{"formula": "Fe2P-type Pt₂Ge", "case": "(10-10) facet, 17.8 Å thin film", "xc": "DFT (PBE)", "work function φ [eV]": 5.00}
{"formula": "CuO", "case": "(101) surface slab, thickness ~8 Å, S replacing the outermost O atoms", "xc": "DFT (PBEsol)", "work function φ [eV]": 5.34}
{"formula": "orthorhombic TaW", "sg": "Cmmm", "case": "(010) facet, 13.8 Å thin film", "xc": "DFT (PBE)", "work function φ [eV]": 4.75}
{"formula": "NbWS4", "case": "sheet", "xc": "DFT (r2SCAN)", "work function φ [eV]": 6.07}
{"formula": "hexagonal PtAu", "sg": "P-6m2", "case": "(11-20) facet, 5.6 Å thin film", "xc": "WC", "work function φ [eV]": 5.36}
{"formula": "hexagonal VNbC₂", "sg": "P-6m2", "case": "(11-20) facet, 4.5 Å thin film", "xc": "DFT (r2SCAN)", "work function φ [eV]": 3.93}
{"formula": "monoclinic FePtSi₂", "sg": "P2₁", "case": "(001) facet, 14.1 Å thin film", "xc": "DFT (PBE)", "remark": "doubtful", "work function φ [eV]": 4.88}
{"formula": "Al3Ni", "sg": "Pm-3m", "case": "(111) surface, 6.7 Å film", "xc": "DFT (PBE)", "work function φ [eV]": 4.16}
{"formula": "tetragonal SnCuS₂", "sg": "P4mm", "case": "two-dimensional crystal, 1-layer", "xc": "DFT (LDA)", "remark": "doubtful", "work function φ [eV]": 4.73}
{"formula": "RuCuAl", "sg": "F-43m", "case": "(110) surface, 9.9 Å film", "xc": "DFT (LDA)", "work function φ [eV]": 3.91}
{"formula": "MgPb", "sg": "Pmma", "case": "(100) surface, 16.0 Å film", "xc": "DFT (r2SCAN)", "remark": "doubtful: the cells may differ in a second way, such as a distortion that only some of them made, so their differences needn't come from the stated change", "work function φ [eV]": 3.77}
{"formula": "PtS-type PtO", "case": "(101) facet, 10.7 Å thin film", "xc": "hybrid DFT (HSE06)", "work function φ [eV]": 5.92}
{"formula": "rocksalt NiH", "case": "(110) facet, 21.1 Å thin film", "xc": "revPBE", "work function φ [eV]": 3.97}
{"formula": "cubic Mn", "sg": "Fm-3m", "case": "(001) facet, 14.0 Å thin film", "xc": "DFT (r2SCAN)", "remark": "doubtful", "work function φ [eV]": 4.69, "lab value": "Mn (bcc): work function 4.1 eV"}
{"formula": "B27 TiSi", "case": "(001) facet, 12.4 Å thin film", "xc": "DFT (PBE)", "work function φ [eV]": 4.06}
{"formula": "half-Heusler NbCoSn", "case": "(110) facet, 8.3 Å thin film", "xc": "DFT (PBEsol)", "work function φ [eV]": 4.36}
{"formula": "rhombohedral Ge₂SiC", "sg": "R3m", "case": "(11-20) facet, 5.3 Å thin film", "xc": "DFT (LDA)", "work function φ [eV]": 4.69}
{"formula": "trigonal Sn₄S₄Te₃Se", "sg": "P3m1", "case": "two-dimensional crystal, number of layers: 2", "xc": "r²SCAN+D3(BJ)", "remark": "doubtful", "work function φ [eV]": 4.94}
{"formula": "fluorite-type CoSi2", "sg": "Fm-3m", "case": "(110) surface, 3.8 Å film", "xc": "DFT (PBE)", "work function φ [eV]": 4.70, "lab value": "CoSi2 (Fm-3m): work function 4.77 eV (photoemission in ultrahigh vacuum)"}
{"formula": "trigonal Al₂Cu", "sg": "P-3m1", "case": "(11-20) facet, 7.1 Å thin film", "xc": "r²SCAN+rVV10", "work function φ [eV]": 4.36}
{"formula": "FeSi-type OsSi", "sg": "P2₁3", "case": "(001) facet, 9.5 Å thin film", "xc": "DFT (PBEsol)", "work function φ [eV]": 4.96}
{"formula": "hexagonal ordered Sn₀.₅Ge₀.₅", "sg": "P6₃/mmc", "case": "(11-20) facet, 9.7 Å thin film", "xc": "DFT (LDA)", "work function φ [eV]": 4.58}
{"formula": "tetragonal TaW₂Mo₂", "sg": "I4/mmm", "case": "(110) facet, 9.0 Å thin film", "xc": "DFT (PBEsol)", "work function φ [eV]": 4.40}
{"formula": "orthorhombic Sn₂WCrS₈", "sg": "Pmm2", "case": "two-dimensional crystal, 1-layer", "xc": "rev-vdW-DF2", "remark": "doubtful", "work function φ [eV]": 3.92}